## Hf2TaSe6, sheet, +3.2% biaxial strain in its plane
DFT-LDA results
density of states within about 0.2 eV of the Fermi level: 0.400 states/eV per atom

## PbSi7C8 (P3m1, No. 156), uniaxially strained by +1.5% along [0001], zero transverse strain
DFT-LDA results
energy relative to the unstrained cell: 3.766 meV/atom
uniaxial stress, positive in tension: 7.408 GPa

## Y2PbZrO6 (R32, No. 155)
DFT (PBE) results
mean electron mass: 0.95 electron masses

## Fe2MnPt3Ni2 (Pmmm, No. 47)
rVV10 results
remark: not the ground state
density of states within about 0.2 eV of the Fermi level: 0.890 states/eV per atom
spin polarisation near the Fermi level: -22.58 %
largest spin moment on one atom: 3.148 μB

## SnC3Si (R3m, No. 160), at 4 GPa
DFT-LDA results
volume: 11.3 Å³ per atom

## RuPdAl2 (P4/mmm, No. 123)
DFT-LDA results
density of states at the Fermi level: 0.202 states/eV per atom
mean Fermi velocity: 7.732 10⁵ m/s

## SnGeBi4S8 (C2/m, No. 12)
HSE06@PBE results
computed smallest direct gap: 1.037 eV

## Ruddlesden-Popper Sr2SnO4 (I4/mmm), -0.75% biaxial strain in the (001) plane
HSE06@PBE results
computed band gap: 4.24 eV
lab value: unstrained Sr2SnO4 (Cmce): optical gap = 4.6 eV (roughly, at an unstated temperature, by optical absorption)